## orthorhombic Pt5PdGe3 (Amm2), pressure: 8 GPa
PBEsol results
distance from Ge to its farthest first-shell neighbor: 2.695 Å
volumetric strain: -3.466 %

## tetragonal NbP (I41md), +1% biaxial strain parallel to (100)
PBEsol results
remark: without LO-TO splitting
highest optical phonon frequency at Γ: 385 cm⁻¹
observed: unstrained NbP (non-centrosymmetric body-centred tetragonal (NbAs type), I41md): highest zone-centre phonon 389.2 cm⁻¹ (single crystal, 300 K, polarized micro-Raman)

## tetragonal AlAu2Eu2 (P4/mbm)
PBE+U results
cell volume per atom: 26.2 Å³/atom

## hexagonal MoWS4 (P-6m2), +3% biaxial strain parallel to (0001)
PBE+D3(BJ) results
cell volume per atom: 18.2 Å³/atom